DFT results

tetragonal indium aluminum phosphide (In2Al5P7) (I-4m2, no. 119) by PET-OMat-S+D3(BJ) (machine-learned potential) -> bulk modulus 81 GPa
orthorhombic ordered SnS0.25Se0.5Te0.25 (Cmmm, no. 65) by LDA -> bulk modulus 57 GPa
monoclinic zirconium titanium niobium nitride (Zr3Ti2NbN6) (C2/m, no. 12) by SevenNet-0 (machine-learned potential) -> bulk modulus 275 GPa
tetragonal Ti-Ta-In compound Ti2TaIn (P4/mmm, no. 123) by r2SCAN -> bulk modulus 126 GPa
ScFe2In (Fm-3m) by r2SCAN (remark: doubtful) -> bulk modulus 98 GPa
orthorhombic La2PdPtIn2Ga4 (C222, no. 21) by HSE06 -> bulk modulus 90 GPa
tetragonal ordered Ba0.5Ca0.5Si2 (I-4m2, no. 119) by PBEsol -> bulk modulus 59 GPa
orthorhombic hafnium tin bismuth antimonide (Hf4Sn2Bi5Sb) (Fmm2, no. 42) by PBEsol -> bulk modulus 87 GPa
tetragonal Pd-In compound Pd7In (I4/mmm, no. 139) by PET-MAD-S 1.6 (machine-learned potential) -> bulk modulus 157 GPa
orthorhombic Ti2Al2CN (Imm2, no. 44) by PBEsol -> bulk modulus 162 GPa
TaWIr6 (P-6m2) by PBEsol -> bulk modulus 372 GPa
tetragonal lithium strontium copper oxide (LiSr2CuO4) (P4/mmm, no. 123) by PBEsol -> bulk modulus 101 GPa
hexagonal Mg-Cu compound MgCu5 (P6/mmm, no. 191) by HSE06 -> bulk modulus 96 GPa
tetragonal MgSnN2 (magnesium tin nitride) (I-42d, no. 122) by PBEsol -> bulk modulus 128 GPa
tetragonal titanium copper antimonide (TiCu2Sb) (P4/mmm, no. 123) by PET-OMAD-S (machine-learned potential) -> bulk modulus 121 GPa
TaIrGe (F-43m) by HSE06 -> bulk modulus 221 GPa
cubic Li-Hf-Ir-Sn compound LiHfIrSn (F-43m, no. 216) by PBEsol -> bulk modulus 156 GPa
rhombohedral ordered GeSe0.5Te0.5 (R3m, no. 160) by rev-vdW-DF2 -> bulk modulus 32 GPa [experiment: GeSe0.5Te0.5 (alloy, R3m): bulk modulus 43 GPa (synchrotron powder XRD in a diamond anvil cell)]
tetragonal Zr-Mo-Pd compound Zr4MoPd (P4/mmm, no. 123) by PBEsol -> bulk modulus 132 GPa
monoclinic FrRbAg2TeSe (C2/m, no. 12) by PBEsol -> bulk modulus 29 GPa
triclinic NbN2F4 (P-1, no. 2) by r2SCAN+D3(BJ) -> bulk modulus 17 GPa
tetragonal rubidium sodium cadmium telluride (RbNaCdTe2) (I-4m2, no. 119) by PBEsol -> bulk modulus 18 GPa
tetragonal Na-Zn compound Na4Zn (I4/mmm, no. 139) by PET-OMAD-S (machine-learned potential) -> bulk modulus 10 GPa
Ba2HfTiRh2As4 (C222) by PBEsol -> bulk modulus 76 GPa
orthorhombic strontium europium iridium germanide (SrEuIr4Ge4) (Cmmm, no. 65) by PBEsol -> bulk modulus 124 GPa
tetragonal W-Cu-Ni compound W2CuNi (P4/mmm, no. 123) by HSE06 -> bulk modulus 260 GPa
tetragonal Ta-Cu compound TaCu2 (I4/mmm, no. 139) by PBEsol -> bulk modulus 184 GPa
tetragonal Sc-Pt-Au-In compound Sc6PtAuIn4 (I4/mmm, no. 139) by PET-MAD-S 1.6 (machine-learned potential) -> bulk modulus 69 GPa
tetragonal zinc aluminum tin antimonide (ZnAl2SnSb4) (I-42m, no. 121) by PET-OMAD-S (machine-learned potential) -> bulk modulus 46 GPa
tetragonal lanthanum yttrium oxide (LaY3O) (P4/mmm, no. 123) by HSE06 -> bulk modulus 56 GPa
triclinic ordered SrBr0.75Cl0.25I (P1, no. 1) by r2SCAN+rVV10 -> bulk modulus 12 GPa
trigonal SrZnO2 (strontium zinc oxide) (P3121, no. 152) by MACE-MPA-0 (machine-learned potential) -> bulk modulus 88 GPa